r²SCAN+rVV10 predicts that yttrium copper chloride (Y$_{3}$CuCl$_{3}$) (space group Pm$\bar{3}$m, No. 221) has a volume of 24.4 Å³ per atom.
r²SCAN predicts that Ba$_{2}$PN$_{3}$ (space group Cmcm, No. 63) has a volume of 17.3 Å³ per atom.
r²SCAN+rVV10 gives BaPb4Se5 (space group I4/mmm) a volume of 30.5 Å³ per atom.
r²SCAN predicts that K$_{2}$Ce(BO$_{3}$)$_{2}$ (space group R$\bar{3}$m, No. 166) has a volume of 14.1 Å³ per atom.
r²SCAN predicts that niobium osmium boride (NbOsB) (space group P$\bar{6}$2m, No. 189) has a volume of 12.4 Å³ per atom.
r²SCAN gives Sr2YSbO6 (space group Fm-3m) a volume of 14.3 Å³ per atom.
r²SCAN gives Pt$_{3}$SeSBr$_{2}$ (space group Imm2, No. 44) a volume of 23.4 Å³ per atom.
r²SCAN predicts that rubidium lithium aluminum fluoride (Rb$_{2}$LiAlF$_{6}$) (space group Fm$\bar{3}$m, No. 225) has a volume of 13.2 Å³ per atom.
r²SCAN+rVV10 gives LiGaGe-type lithium zinc antimonide a volume of 19.9 Å³ per atom.
r²SCAN gives NaLi$_{3}$SiO$_{4}$ (space group I4/m, No. 87) a volume of 10.0 Å³ per atom. Experiment gives NaLi3SiO4 (I41/a) a volume of 10.20 Å³/atom (293 K, diffraction).
r²SCAN predicts that Th2O3Br2 (space group R-3m) has a volume of 20.9 Å³ per atom.
r²SCAN gives stannite copper zinc silicon selenide a volume of 21.1 Å³ per atom.
r²SCAN predicts that Al$_{2}$BC (space group R$\bar{3}$m, No. 166) has a volume of 11.0 Å³ per atom.
r²SCAN gives intermetallic YMg$_{2}$Pt (space group Fm$\bar{3}$m, No. 225) a volume of 19.4 Å³ per atom.
r²SCAN predicts that potassium lithium titanium selenide (K$_{2}$Li$_{2}$TiSe$_{4}$) (space group P2/c, No. 13) has a volume of 26.3 Å³ per atom.
r²SCAN+rVV10 gives LuTe (space group P-6m2) a volume of 27.2 Å³ per atom. Experiment gives LuTe (Fm-3m) a volume of 26.48 Å³/atom (diffraction).